First-principles data

Formula, Space group, expt., Method, Remark, Result
RuAg2, "Fm-3m, no. 225", -, DFT-PBEsol, -, density 9.243 g/cm³; mean distance to the nearest neighbour 2.644 Å; lattice constant a 6.106 Å; mean distance from the Ag site to its 4 nearest neighbours 2.644 Å
L12-ordered PtFe3, -, a = 3.727 Å, DFT-PBEsol, -, density 12.11 g/cm³; mean distance to the nearest neighbour 2.600 Å; lattice constant a 3.678 Å; mean distance from the Fe site to its 12 nearest neighbours 2.600 Å
Hf3MoSi4, "Pm, no. 6", -, DFT-PBE, -, density 9.392 g/cm³; mean distance to the nearest neighbour 2.562 Å; lattice constant a 5.138 Å; lattice constant b 3.850 Å; lattice constant c 6.648 Å; β of the conventional cell 91.21 °
PbSiAs2, "R3m, no. 160", -, rev-vdW-DF2, -, density 5.454 g/cm³; mean distance to the nearest neighbour 2.475 Å; lattice constant a 3.916 Å; lattice constant c 26.49 Å; mean distance from the As site to its first shell of neighbours 2.449 Å
GaY2BN4, Pm, -, DFT-PBEsol, -, density 5.570 g/cm³; mean distance to the nearest neighbour 1.817 Å; lattice constant a 4.882 Å; lattice constant b 3.283 Å; lattice constant c 5.853 Å; β of the conventional cell 92.41 °
Zr2CS2, I4/mmm, -, r²SCAN+rVV10, -, density 4.122 g/cm³; mean distance to the nearest neighbour 2.400 Å; lattice constant a 4.396 Å; lattice constant c 10.78 Å; mean distance from the Zr site to its 2 nearest neighbours 2.198 Å
SiGeO4, "Pnc2, no. 30", -, DFT-r2SCAN, -, density 5.425 g/cm³; mean distance to the nearest neighbour 1.780 Å; lattice constant a 4.639 Å; lattice constant b 4.196 Å; lattice constant c 5.181 Å; mean distance from the Si site to its 6 nearest neighbours 1.802 Å
GeSb2Se4, "R3m, no. 160", -, rev-vdW-DF2, -, density 5.755 g/cm³; mean distance to the nearest neighbour 2.792 Å; lattice constant a 4.023 Å; lattice constant c 39.02 Å; mean distance from the Se site to its first shell of neighbours 2.909 Å
half-Heusler LuPtBi, "F-43m, no. 216", "a = 6.586 Å (295 K, powder X-ray diffraction refinement)", DFT-PBEsol, -, density 13.57 g/cm³; mean distance to the nearest neighbour 2.844 Å; lattice constant a 6.569 Å; mean distance from the Lu site to its 4 nearest neighbours 2.844 Å
TaW3Te8, Imm2, -, rev-vdW-DF2, doubtful, density 9.426 g/cm³
AsGa2AlN4, P-42m, -, DFT-PBE, -, density 4.946 g/cm³; mean distance to the nearest neighbour 1.967 Å; lattice constant a 4.653 Å; lattice constant c 4.612 Å; mean distance from the As site to its 4 nearest neighbours 2.138 Å
PtCuAl2, P-3m1, -, DFT-PBEsol, -, density 8.150 g/cm³; mean distance to the nearest neighbour 2.537 Å; lattice constant a 3.803 Å; lattice constant c 5.085 Å; mean distance from the Pt site to its 8 nearest neighbours 2.539 Å